B2 CdAu | AM05 | volume 18.3 Å³ per atom [measured: volume 18.30 Å³/atom (diffraction)]
ordered InTe0.5Se0.5, 2D form, in-plane uniaxial ε = +2%, ⊥ shortest lattice translation, other dimensions kept constant | LDA (VWN) | calculated band gap 0.99 eV
chalcopyrite ZnGeAs2, -2% uniaxial deformation along [001] | CHGNet 0.3.0 (machine-learned potential) | volume 23.8 Å³ per atom [measured: unstrained ZnGeAs2 (I-42d): volume 22.40 Å³/atom (diffraction)]
ordered Sc0.4Ga0.2Al0.4N (No. 12) | rev-vdW-DF2 | volume 9.9 Å³ per atom
ordered In0.5Al0.5Bi (No. 166) | PET-OMAD-S (machine-learned potential) | shear modulus (Hill average) 15.98 GPa | Young's modulus (Hill average) 43.09 GPa | elastic constant C11 72.25 GPa | elastic constant C12 27.65 GPa | elastic constant C13 43.10 GPa | elastic constant C33 54.78 GPa
SiC (R-3m) | PBE0@PBE | calculated smallest direct gap 3.296 eV [measured: SiC (3C, F-43m): smallest direct gap 6.0 eV (298 K)]
Ni1 Ru3 Si4 (No. 6) | DFT (PBEsol) | mean distance from the Ru site to its 10 nearest neighbours 2.609 Å
In7PAs5Sb (R3m) | GFN1-xTB (tight binding) | volume 28.7 Å³ per atom
TiAl12 (Im-3) | revTPSS | density of states within about 0.4 eV of the Fermi level 0.537 states/eV per atom
ordered Ge0.375Si0.625 (No. 8), -1.5% uniaxial deformation along [100] | PET-OMat-S (machine-learned potential) | lowest optical phonon at the zone centre (negative if imaginary) 77.50 cm⁻¹
Zn2SSe (P3m1), -1.5% uniaxial strain along [11-20] | DFT (r2SCAN) | hole mass (harmonic mean over directions) 0.429 m_e | energy relative to the unstrained cell 1.412 meV/atom | uniaxial stress, positive in tension -1.366 GPa
ordered Mg2Ge0.5Si0.5O4 (No. 156) | DFT (PBE) (remark: without LO-TO splitting) | top optical phonon 910 cm⁻¹